Calculated properties

Formula  Symmetry  Case  Method  Remark  Result  expt.
h-BN  P63/mmc  -0.75% biaxial strain in the (0001) plane  rev-vdW-DF2  -  energy relative to the unstrained cell 3.609 meV/atom; mean in-plane stress, positive in tension -8.428 GPa  -
monoclinic Hf2 N7 Ti5  C2/m  C2/m site ordering, fraction of unlike pairs = 43%  DFT (PBEsol)  -  density of states within about 0.4 eV of the Fermi level 0.383 states/eV per atom; energy relative to the C2/m order with 52% unlike pairs -5.820 meV/atom  -
rock-salt PbSe  Fm-3m  -  rev-vdW-DF2  -  energy of formation -0.57 eV/atom  formation enthalpy -23.8 kcal/mol (NaCl type, 298 K)
rhombohedral Cu1 Fe1 Se1 Te1  R3m  -  DFT (PBE)  -  density of states within about 0.2 eV of the Fermi level 0.663 states/eV per atom; mean Fermi velocity 3.562 10⁵ m/s; spin polarisation near the Fermi level -27.04 %; largest spin moment on one atom 2.692 μB  -
CdSnGe2O7  C2  -2.4% biaxial strain in the (001) plane, other dimensions held  r2SCAN meta-GGA  -  mean distance to the nearest neighbour 1.800 Å; shortest distance from Sn to its first shell of neighbours 2.018 Å; longest distance from Sn to its first shell of neighbours 2.067 Å  -
WSSe  P-6m2  -2.4% biaxial strain in the (0001) plane, other dimensions held  HSE06@PBE  -  calculated smallest direct gap 2.279 eV  WSSe (alloy, P63/mmc): optical gap 1.77 eV (1 layer, micro-photoluminescence peak)
rhombohedral C6 Si5 Sn1  R3  +1.6% (0001) biaxial strain  revTPSS  doubtful  mean electron mass 0.38 m_e  -
hexagonal S2 Sc1 Tl1  P6_3/mmc  +1% (0001) biaxial strain  DFT-LDA  -  energy relative to the unstrained cell 1.554 meV/atom; mean in-plane stress, positive in tension 1.141 GPa  -
monoclinic Co3 Fe4 Mn1  Pm  -  MEAM (force field)  -  volume 11.6 Å³/atom  -
rhombohedral C3 Hf2 N1 Zr2  R3m  -  r2SCAN meta-GGA  -  density of states within about 0.2 eV of the Fermi level 0.146 states/eV per atom  -
Cd4SSeTe2  Pm  -  HSE06@PBE  -  calculated smallest direct gap 0.858 eV  -
tausonite (SrTiO3)  -  +1.5% [111] uniaxial strain  DFT (PBE)  -  volume 12.3 Å³/atom  unstrained SrTiO3 (Pm-3m): volume 11.91 Å³/atom (diffraction)